formula	symmetry	case	experiment	method	volume [Å³/atom]
AlMoNb	Imma	-	-	PBEsol	16.1
AsNb	P4/nmm	-	AsNb (I41md): volume = 17.39 Å³/atom (diffraction)	WC	16.9
InS2Sc	P63/mmc	(0001)-plane biaxial strain: -1.5%	-	N12	21.0
NbNiPt	C2/c	(001)-plane biaxial strain: +1.5%	-	PET-MAD-S 1.6 (machine-learned potential)	14.7
Cr3Ir2NiZr6	Cmmm	-	-	r2SCAN+rVV10	17.2
Si3C2Ge	Imm2	-	-	HSE06	13.0
GaLaPdSn	R3m	-	-	r2SCAN	23.5
ZrRu3Si2	P6/mmm	-	-	AM05	15.0
rhombohedral Bi2Te3	-	+1.5% uniaxial strain parallel to [11-20]	unstrained Bi2Te3 (R-3m): volume = 33.87 Å³/atom (diffraction)	r2SCAN+rVV10	35.1
RhPd	P-3m1	-	-	HSE06	14.3
Al2GaN4Sc	P4mm	-	-	PBEsol	9.4
defect chalcopyrite Al2CdTe4	I-4	-	-	LDA	30.5
BaBiCaH	P-6m2	-	-	HSE06	29.5
AgAlSe2	P-4m2	(001)-plane biaxial strain: -0.75%	unstrained AgAlSe2 (I-42d): volume = 23.83 Å³/atom (diffraction)	r2SCAN+SOC	24.4
C3GeSi3Sn5	Cm	(010)-plane biaxial strain: -1%	-	r2SCAN	20.3
K2GaH5	P4/mmm	-	-	MS2	15.3
CuFPSr	P4/nmm	-	-	PET-MAD-S 1.6 (machine-learned potential)	17.2
BaHfV2O8	P-3m1	+2% biaxial strain in the (10-10) plane	-	r2SCAN	17.0
WC-type HfS	P-6m2	-	-	mBEEF	16.7
NbZn2Zr3	P4/mmm	-	-	r2SCAN	19.1
CdMg2S2Se	Cmc21	-	-	r2SCAN	24.6
ZnO	I4cm	-3% biaxial strain in the (110) plane	unstrained ZnO (P63mc): volume = 11.90 Å³/atom (293 K, diffraction)	r2SCAN	12.9
Al4Mo2Sc	I4/mmm	-	-	MS1	16.6
AuO2Y	R-3m	-	-	SCAN+rVV10	16.3
As2SSe2	C2/m	-	-	HSE06+D3(BJ)	20.8
W3Mo	P4/mmm	-	-	EAM (force field)	15.9
AlCuNi2	I4/mmm	(001)-plane biaxial strain: -1%	-	LDA	10.8
CdO	R3m	-	CdO (Fm-3m): volume = 12.95 Å³/atom (diffraction)	PET-OMAD-S (machine-learned potential)	16.2
ilmenite-type CaO3Sn	-	(0001)-plane biaxial strain: +1%	unstrained CaO3Sn (R-3): volume = 13.29 Å³/atom (diffraction)	PBEsol	13.5
Pb3SeTe3Zn	Amm2	-	-	PET-OMAD-S (machine-learned potential)	31.4
MoNb3C2N2	P4/mmm	-	-	r2SCAN+SOC	10.8
LiNaO4Se	I-4	-	-	HSE06	15.0